Ca3Hg2 in P4/mbm, on the lattice of Sr3Hg2 / GGA-PBE / average nearest-neighbour interatomic distance 3.433 Å / average distance from the Ca site to the atoms in its nearest-neighbour shell 3.497 Å
ordered Mg0.5Zn0.5Te in P3m1 / PET-OMat-S+D3(BJ) (machine-learned potential) / lowest zone-center optical phonon frequency (negative if imaginary) 32.19 1/cm
β-gallium(II) selenide, P = 1.5 GPa / BLYP+D3 / lowest zone-center optical phonon frequency (negative if imaginary) 28.99 1/cm
ordered AlP0.5As0.5 in Pmn21 / GGA-PBE (remark: doubtful) / reciprocal of the direction-averaged inverse hole effective mass 0.455 m_e
IrCu in P-6m2 / MACE-MPA-0 (machine-learned potential) / lowest zone-center optical phonon frequency (negative if imaginary) 105.4 1/cm
Pt3Se2Te4 in Cm / r2SCAN+D3(BJ) / formation enthalpy -0.42 eV per atom
alpha-trisilicon tetranitride in P31c, P = 6 GPa / HSEsol / theoretical electronic band gap 6.01 eV [experimental value: Si3N4 (P31c) at ambient pressure: optical gap = 5.6 eV (powder, diffuse reflectance edge)]
PdAu6AgIn2 in P3m1 / SevenNet-l3i5 (machine-learned potential) / formation enthalpy -0.09 eV per atom
Ti2N2O in Cmc21 / GGA-PBE / electron band mass 0.94 m_e
ordered NaCl0.5I0.5 in R-3m / PET-OMat-S (machine-learned potential) / V/N 28.8 A^3/atom
YFeF6 in P42/m / r²SCAN / net spin moment 0.62 μB per atom
RbLaSn2O6 in P4/mmm, under biaxial strain of +1.5% in the (100) plane / MACE-MPA-0 (machine-learned potential) / energy difference ΔE with respect to the unstrained lattice 5.578 meV per atom / mean in-plane stress (negative in compression) 4.110 GPa
RbFeF3 in Pm-3m / PET-OMat-S (machine-learned potential) (remark: not the ground state) / Hill shear modulus 24.39 GPa / E_Hill 64.75 GPa
Li3SbO4 in P-43m / GGA-PBE / lowest zone-center optical phonon frequency (negative if imaginary) -189.2 1/cm / mean high-frequency relative permittivity 2.131 / zero-frequency electronic refractive index (directional average) 1.460 / double refraction (n_e − n_o) 0.000
L12 CuPt3, shear strain of +2.4% between the [110] and [001] directions / GGA-PBEsol / electronic DOS in a window of about ±0.2 eV centered on the Fermi energy 0.807 states/eV per atom / energy difference ΔE with respect to the unstrained lattice 3.210 meV per atom / shear stress 2.974 GPa
SnZn3Hf4O12 in Im-3, +0.8% uniaxial strain along [110] / PET-OMat-S (machine-learned potential) / energy difference ΔE with respect to the unstrained lattice 0.472 meV per atom / stress along the uniaxial loading direction (positive for tension) 1.532 GPa